{"formula": "K2H2S", "sg": "I4/mmm, tetragonal", "xc": "hybrid DFT (HSE06)", "atomic volume [Å^3/atom]": 20.8}
{"formula": "Sn5GeSi3C3", "sg": "Cm, monoclinic", "case": "-1% biaxial strain in the (010) plane", "xc": "DFT (LDA)", "atomic volume [Å^3/atom]": 19.2}
{"formula": "barium zirconate (BaZrO3)", "sg": "I4/mcm, tetragonal", "case": "+3% biaxial strain in the (001) plane", "xc": "DFT (PBEsol)", "atomic volume [Å^3/atom]": 15.2, "experiment": "unstrained BaZrO3 (Pm-3m): volume = 14.73 Å³/atom (diffraction)"}
{"formula": "SrHe2TiF6", "sg": "Fm-3m", "xc": "DFT (r2SCAN)", "atomic volume [Å^3/atom]": 15.8}
{"formula": "MgLa3Y2", "sg": "P4/mmm", "case": "+1.5% uniaxial strain along [110]", "xc": "DFT (LDA)", "atomic volume [Å^3/atom]": 31.7}
{"formula": "PtPdSe4", "sg": "C2/m", "case": "-0.75% biaxial strain in the (100) plane", "xc": "HSE06+D3(BJ)", "atomic volume [Å^3/atom]": 18.7}
{"formula": "ZnMgO2", "sg": "P4/mmm, tetragonal", "case": "at 10 GPa", "xc": "DFT (LDA)", "atomic volume [Å^3/atom]": 8.8}
{"formula": "Al2Pd3Y", "sg": "P6/mmm, hexagonal", "xc": "hybrid DFT (HSE06)", "atomic volume [Å^3/atom]": 17.5}
{"formula": "CuAu-I ordered InGaAs2", "sg": "P-4m2", "xc": "PET-OMAD-S (machine-learned potential)", "atomic volume [Å^3/atom]": 25.4}
{"formula": "KNaSe", "sg": "F-43m, cubic", "xc": "r2SCAN+D3(BJ)", "atomic volume [Å^3/atom]": 31.3, "experiment": "KNaSe (Pnma): volume = 28.00 Å³/atom (diffraction)"}
{"formula": "Ir2SbAsTe2", "sg": "Pm, monoclinic", "xc": "hybrid DFT (HSE06)", "atomic volume [Å^3/atom]": 21.6}
{"formula": "ZnAgCaSi2", "sg": "I-4m2, tetragonal", "case": "+3% biaxial strain in the (001) plane", "xc": "HSEsol", "atomic volume [Å^3/atom]": 18.9}
{"formula": "kesterite-type copper zinc germanium sulfide", "xc": "OFR2", "atomic volume [Å^3/atom]": 18.3}
{"formula": "ZrPtSTe3", "sg": "Pm", "xc": "rVV10", "atomic volume [Å^3/atom]": 26.7}
{"formula": "ZnCdMg2O4", "sg": "R3m, rhombohedral", "xc": "r2SCAN-L", "atomic volume [Å^3/atom]": 10.4}
{"formula": "Zn2Sn4S3Se3", "sg": "P3m1, trigonal", "xc": "hybrid DFT (HSE06)", "atomic volume [Å^3/atom]": 31.9}
{"formula": "beryllium selenide (BeSe)", "sg": "P4/nmm, tetragonal", "case": "+1% uniaxial strain along [100]", "xc": "DFT (LDA)", "atomic volume [Å^3/atom]": 17.7}
{"formula": "Ca2AsPS6", "sg": "R3, rhombohedral", "case": "+0.5% biaxial strain in the (0001) plane", "xc": "DFT (LDA)", "atomic volume [Å^3/atom]": 22.6}
{"formula": "CoW2Ta3", "sg": "P4/mmm, tetragonal", "xc": "HSE03", "atomic volume [Å^3/atom]": 15.9}
{"formula": "NiCoYLaSe6", "sg": "R3, rhombohedral", "xc": "DFT (LDA)", "atomic volume [Å^3/atom]": 19.5}
{"formula": "BaPdZn2", "sg": "R-3m", "case": "+2.4% biaxial strain in the (0001) plane", "xc": "DFT (r2SCAN)", "atomic volume [Å^3/atom]": 24.9}
{"formula": "Cu3LiNi8", "sg": "P-3m1, trigonal", "xc": "DFT (r2SCAN)", "atomic volume [Å^3/atom]": 10.8}
{"formula": "ZnZr2Al2", "sg": "I4/mmm, tetragonal", "xc": "DFT (r2SCAN)", "atomic volume [Å^3/atom]": 18.1}
{"formula": "TiAs2O6Br2", "sg": "P-3", "xc": "DFT (LDA)", "atomic volume [Å^3/atom]": 16.0}